{"formula": "B2 CoAl", "sg": "Pm-3m", "case": "(110) surface, 10.0 Å film", "xc": "DFT-LDA", "density of states within about 0.2 eV of the Fermi energy [states/eV per atom]": 0.590}
{"formula": "Cs4CdPb3Br12", "sg": "Im-3m, cubic", "xc": "DFT (PBEsol)", "remark": "doubtful", "directionally averaged hole effective mass (harmonic mean) [m₀]": 0.294}
{"formula": "ordered Mg0.125Cd0.875S0.5Te0.25Se0.25", "sg": "Pm, monoclinic", "xc": "DFT (PBEsol)", "mean Cd–neighbor distance (4 nearest neighbors) [Å]": 2.629, "mean Mg–neighbor distance (4 nearest neighbors) [Å]": 2.578}
{"formula": "GeSi2N4(010) slab", "sg": "P21/m, monoclinic", "case": "4.4 Å thick film", "xc": "PBE+D3(BJ)", "computed direct band gap [eV]": 0.740}
{"formula": "InGa2P3", "sg": "P21", "case": "neutral In vacancy, 24-atom cell, from the pure elements", "xc": "DFT-LDA", "remark": "doubtful: it includes the strain energy of another functional's geometry", "formation energy E_f [eV]": 4.14}
{"formula": "face-centered cubic palladium", "case": "Au at a substitutional site, 1/27 substitution", "xc": "DFT (PBE)", "remark": "doubtful", "density of states within about 0.4 eV of the Fermi energy [states/eV per atom]": 1.518}
{"formula": "KMgBi", "sg": "P4/nmm, tetragonal", "xc": "BLYP", "computed E_g [eV]": 0.39, "observed": "band gap = 0.02 eV (single crystal, 5.2 K, scanning tunnelling spectroscopy)"}
{"formula": "ordered Sr0.5Ca0.5", "sg": "P4/mmm, tetragonal", "case": "neutral missing Sr atom, 32-atom supercell", "xc": "r2SCAN meta-GGA", "density of states within about 0.4 eV of the Fermi energy [states/eV per atom]": 1.194}